formula; symmetry; system; method; remark; result; experiment
La2Cu2GeSn; P-6m2, hexagonal; -; PET-MAD-S 1.6 (machine-learned potential); -; "GH 35.86 GPa; aggregate Young's modulus Y (VRH) 91.34 GPa; elastic constant C11 127.2 GPa; elastic constant C12 50.76 GPa; elastic constant C13 43.99 GPa; elastic constant C33 86.33 GPa"; -
Ta2Co3Sn; -; (10-10) film, roughly 13 angstroms thick, using the ordered phase's crystallographic axes, outermost cobalt atoms replaced by nickel; HSE06; -; workfunction 4.5 eV; -
Ti3Co2Au3; P-62m; Cd substituting for Au, 1 in 9; r2SCAN+rVV10; -; energy of substitution 0.6 eV; -
Hf2PtSi3; Fmmm, orthorhombic; -; PBEsol; -; average volume per atom 16 Å3/atom; -
Fe7GaAl4; P-3m1, trigonal; -; r2SCAN; -; net magnetic moment μ 1.3 Bohr magnetons per atom; -
ZnBi2MnO6; R3, rhombohedral; -; TASK; -; highest spin magnetic moment among all atomic sites 3.069 μ_B; -
Ru3PtGeSi3; P4mm, tetragonal; (110) surface plane, 6.3 Å thin film; PBEsol; -; workfunction 4.9 eV; -
SrSeO3; P21/m, monoclinic; (001) surface plane, 12.5 Å thin film; PBEsol; -; surface energy 0.3 J m-2; -
ZrSnSe4; I-4; Sb substituting for Sn, 1 in 5; HSE06; -; energy of substitution 1.3 eV; -
Si6C; R3m, rhombohedral; point defect Ge_{C} (site 1 of 2), 1 out of 8; PBEsol; -; energy of substitution -2.0 eV; -
ThIrSi3; I4mm, tetragonal; point defect H_{i}[0], vs. pure elements, 25 atoms/cell; r2SCAN+SOC; -; defect formation enthalpy ΔHf 1.0 eV; -
Co3PdNi6; P21/m, monoclinic; (010) surface plane, 7.0 Å thin film; AM05; -; net magnetic moment μ 1.0 Bohr magnetons per atom; -
In4Al2P3As3; R3, rhombohedral; point defect P_{As}[0] (site 2 of 3), vs. pure elements, 24 atoms/cell; PET-MAD-S 1.6 (machine-learned potential); -; defect formation enthalpy ΔHf -0.1 eV; -
Si3CSn2; Cm, monoclinic; (010) surface plane, 7.7 Å thin film; HSE06; -; density of electronic states g(E) within roughly 0.2 eV on either side of the Fermi level 0.410 states/eV per atom; -
rhombohedral LaGaO3; R-3c, rhombohedral; point defect V_{Ga}[0], periodic cell with 30 atoms; r2SCAN0; -; "calculated largest Eg near the Fermi energy 4.239 eV; calculated HOMO-LUMO energy gap ΔEHL 0.000 eV; net spin magnetization integrated over the cell 3 μ_B; highest spin magnetic moment among all atomic sites 0.446 μ_B"; undoped LaGaO3 (Pnma): band gap 4.4 eV
Mn2SnF6; P-31m, trigonal; -; PBEsol; -; average volume per atom 15 Å3/atom; -
In2GaP2Sb; Imm2, orthorhombic; (010) surface plane, 12.5 Å thin film; vdW-DF-C09; doubtful: it includes the strain energy of another functional's geometry; surface energy 0.8 J m-2; -
Na6OTe2; P-3m1, trigonal; point defect Te_{i}[0], periodic cell with 27 atoms; r2SCAN; -; maximum host-atom displacement 2.169 Å; -
Ti2WGe2; P4/mbm, tetragonal; (101) surface plane, 12.3 Å thin film; BEEF-vdW; -; workfunction 4.2 eV; -
CeOsSi3; I4mm; (100) surface, 6.2 Å film; mBEEF; -; workfunction 4.3 eV; -
HfZrGe; P-62m; -; PBEsol; -; heat of formation -0.7 eV/atom; -
AuHS; Aem2, orthorhombic; point defect S_{Au}[0], periodic cell with 48 atoms; TASK; doubtful; "net spin magnetization integrated over the cell 0.107 μ_B; highest spin magnetic moment among all atomic sites 0.029 μ_B"; -
ZrNbIr10; C2/m, monoclinic; -; PBEsol+DMFT; -; calculated band-gap energy 0.0 eV; -
BaSn2Ge2; I4/mmm; neutral Ge-on-Sn antisite, 25-atom cell; r2SCAN; -; "average displacement of first-nearest-neighbor atoms away from the defect site -0.156 Å; maximum host-atom displacement 0.159 Å"; -